Computed values

At the PBEsol level, trigonal ZrNb₃C₂P₂ in P3m1 shows a volume of 13.8 Å3/atom.

According to PBEsol, rhombohedral LiRhF₆ in R-3 (remark: doubtful: two programs disagree under PBEsol) has a volume of 12.6 Å3/atom. As measured, LiRhF6 (R-3) has a volume of 12.33 Å³/atom (diffraction).

At the r2SCAN-L level, FeB-type HfSi shows a volume of 16.9 Å3/atom. Measurements on it find a volume of 16.97 Å³/atom (diffraction).

According to LDA, orthorhombic Ag₃SeF₂ in Immm has a volume of 15.6 Å3/atom.

According to PBEsol, cubic ScIrNiIn in F-43m has a volume of 15.7 Å3/atom.

According to PET-OMat-S+D3(BJ) (machine-learned potential), trigonal CdPbSeTe in P3m1 has a volume of 33.3 Å3/atom.

According to r2SCAN, orthorhombic MoCuAl in Fmmm has a volume of 14.1 Å3/atom.

According to PBEsol, Li2RuZnC6N6 in Fm-3m has a volume of 18.2 Å3/atom.

According to TPSS, Hf2NbSb in P4/mmm has a volume of 20.4 Å3/atom.

At the LDA level, hexagonal AgHfZn₄ in P6/mmm shows a volume of 15.0 Å3/atom.

According to rev-vdW-DF2, tetragonal SnBiO₂Cl in I4mm has a volume of 18.9 Å3/atom.

According to HSEsol, orthorhombic Au₃Ag₄ in Immm has a volume of 16.9 Å3/atom.